Computed values

- BiInY6CO (F-43m): BEEF-vdW volume 23 Å³/atom
- Zn3CaSeTe3 (R3m): optB86b-vdW volume 30 Å³/atom
- Zr6ScGa2C3 (C2/m): PBEsol volume 17 Å³/atom
- AuRbSe2 (P4/mbm): WC volume 28 Å³/atom
- Pt3Mg2Ca (P4/mmm): rMS-RPBEl volume 17 Å³/atom
- SnCdAg2Te3Se (Cm): PET-MAD-S 1.6 (machine-learned potential) volume 32 Å³/atom
- wurtzite BeSe, +3% (11-20) biaxial strain: GFN1-xTB (tight binding) volume 18 Å³/atom
- ilmenite-type NbNaO3, -2% (0001) biaxial strain: SevenNet-l3i5 (machine-learned potential) volume 13 Å³/atom; vs expt.: unstrained NbNaO3 (R-3): volume 12.83 Å³/atom (diffraction)
- Ru2Si3 (P6_3/mmc): PET-OMat-S (machine-learned potential) volume 15 Å³/atom; vs expt.: Ru2Si3 (P-4c2): volume 13.47 Å³/atom (diffraction)
- BaO2 (C2/m): r2SCAN volume 17 Å³/atom; vs expt.: BaO2 (I4/mmm): volume 16.52 Å³/atom (diffraction)
- NaTe (R3m): vdW-DF2 volume 34 Å³/atom
- Sc3InB4 (Pmmm): PBEsol volume 13 Å³/atom
- La2C (P-3m1): r2SCAN+D3(BJ)-ATM volume 27 Å³/atom
- HfMgN2 (R-3m): r2SCAN+rVV10 volume 11 Å³/atom
- Ag3Ni2 (R-3m): HSE06 (remark: doubtful) volume 15 Å³/atom
- NiRuNbW (Pmmm): SCAN volume 14 Å³/atom
- Ag2GeTe2S (Cmc2_1): r2SCAN volume 28 Å³/atom
- LuScS2F2 (Imma): SevenNet-0+D3(BJ) (machine-learned potential) volume 14 Å³/atom
- Ca5P8 (C2/m): r2SCAN volume 22 Å³/atom
- HfAgInSn (Pmmm): r2SCAN+SOC volume 21 Å³/atom
- Ta3CN2 (P-62m): PBEsol volume 11 Å³/atom
- Zn3Cd2SSe4 (R3m): PET-OMat-S (machine-learned potential) volume 25 Å³/atom
- MgCdO2 (R3m): LDA volume 13 Å³/atom
- ZnNi2CaSr (Imm2): r2SCAN+rVV10 volume 20 Å³/atom